Within LDA, tetragonal PbSnZnSe3 (space group I4mm) is found to have an electronic DOS in a window of about ±0.2 eV centered on the Fermi energy of 0.125 states/eV per atom. Within HSE06, hexagonal Sn6CuTeSe (space group P-6) is found to have an electronic DOS in a window of about ±0.2 eV centered on the Fermi energy of 0.424 states/eV per atom. triclinic Cu2CdSnS2Se2 (space group P1) was studied in r²SCAN, where its length of lattice vector a equals 5.711 Å, its b-axis length equals 5.727 Å, its lattice constant c equals 6.875 Å, its mass density equals 5.276 g/cc and its mean distance to the closest neighbouring atom equals 2.382 Å. As measured, unstrained Mn2Ga5 (P4/mbm) has an ordered moment of 1.777 μB (for Mn, neutron diffraction). tetragonal Mn2Ga5 (space group P4/mbm) (+3.6% biaxial strain in the (110) plane, other dimensions held) was studied in HSE06, where its electronic DOS in a window of about ±0.4 eV centered on the Fermi energy equals 0.338 states/eV per atom, its near-EF spin polarization equals -9.99 % and its maximum local spin moment equals 3.846 Bohr magnetons. Zr2Pt6B (space group Fm-3m) was studied in PBEsol, where its electronic DOS in a window of about ±0.2 eV centered on the Fermi energy equals 1.116 states/eV per atom. Measurements on unstrained InSb (cubic, F-43m) find a band gap of 0.18 eV (300 K). wurtzite InSb (space group P6_3mc) (+2.4% uniaxial strain along [0001]) was studied in HSE12s, where its calculated band gap equals 0.24 eV. monoclinic Sn4Ge2Se3Te3 (space group P2/m) was studied in PET-OMat-S (machine-learned potential), where its E_f equals -0.28 eV per atom. La2Mn4RhB4 (space group Fmmm) was studied in mBEEF, where its calculated band gap equals 0.00 eV. Experimentally, unstrained Bi2O3 (β, P-421c) has a band gap of 2.58 eV (indirect). tetragonal beta-Bi2O3 (-0.5% biaxial strain in the (001) plane) was studied in PBEsol, where its calculated band gap equals 1.29 eV. Within MACE-MPA-0 (machine-learned potential), orthorhombic Ti5SnGa2O2 (space group Amm2) (remark: doubtful: the cell is unstable against strain in DFT) is found to have a GH of 32.01 GPa, a Young's modulus E in the Hill approximation of 88.50 GPa, a Poisson's ratio (Hill) of 0.382, a polycrystalline longitudinal elastic wave velocity vl of 5.301 km s⁻¹, a speed of sound (shear waves, polycrystal) of 2.314 km s⁻¹ and a Debye temperature from elastic constants of 317.6 K. monoclinic In3AlP3Bi (space group Pm) was studied in PET-OMAD-S (machine-learned potential), where its wavenumber of the lowest-lying optical phonon at the Brillouin zone centre (negative if imaginary) equals 24.86 1/cm. Within r²SCAN, WCo3 (space group Pm-3n) is found to have an elastic tensor component C44 of 71.94 GPa, a maximum local spin moment of 1.165 Bohr magnetons, a Poisson's ratio (Hill) of 0.360, a polycrystalline longitudinal elastic wave velocity vl of 5.444 km s⁻¹, a speed of sound (shear waves, polycrystal) of 2.546 km s⁻¹ and a Debye temperature from elastic constants of 374.4 K. triclinic ordered AgCd0.5Zn1.5GaS4 (space group P1) (at 8 GPa) was studied in r²SCAN, where its CBM effective mass equals 0.20 m₀. rhombohedral Sb4Se3 (space group R-3m) was studied in r²SCAN+rVV10, where its average volume per atom equals 28.5 Å3/atom. monoclinic ordered Mg0.2Cd0.4Hg0.4Te (space group Cm) was studied in PBEsol, where its calculated band gap equals 0.33 eV. Within MS0, hexagonal Mo4AuGeC2 (space group P-6m2) is found to have a calculated band gap of 0.00 eV. Within MACE-MPA-0 (machine-learned potential), rhombohedral HfNb4CN4 (space group R3m) is found to have a wavenumber of the lowest-lying optical phonon at the Brillouin zone centre (negative if imaginary) of 20.79 1/cm. Within PBEsol, orthorhombic Zr3CuP (space group Cmcm) (remark: without LO-TO splitting) is found to have a highest-frequency Γ mode without LO–TO splitting of 440 1/cm. Within r²SCAN, tetragonal Hf3Ge2 (space group P4/mbm) (+2.25% shear strain between [001] and [110]) is found to have a mean distance to the closest neighbouring atom of 2.697 Å, a minimum first-shell distance around Ge of 2.631 Å and a first-shell Ge bond distance (max.) of 2.873 Å. Within PBEsol+DMFT, monoclinic PdPtBi2O8 (space group P2/m) (-1% biaxial strain in the (100) plane) (remark: doubtful: the cells may differ in a second way, such as a distortion that only some of them made, so their differences needn't come from the stated change) is found to have a maximum dynamically screened moment of a d shell in the paramagnetic state of 0.151 Bohr magnetons and a QP mass enhancement of 1.066. orthorhombic ordered Y2Te0.75Se0.25 (space group Amm2) was studied in PBEsol (remark: without LO-TO splitting), where its highest-frequency Γ mode without LO–TO splitting equals 206 1/cm. Within HSE06, Cs2PdCdBr6 (space group I4/mmm) is found to have a calculated band gap of 2.19 eV. NbSb (space group P213) was studied in PET-OMat-S (machine-learned potential), where its E_f equals -0.21 eV per atom. Within LDA, trigonal ZrVN2 (space group P3m1) (+2% biaxial strain in the (0001) plane) is found to have a calculated band gap of 0.00 eV.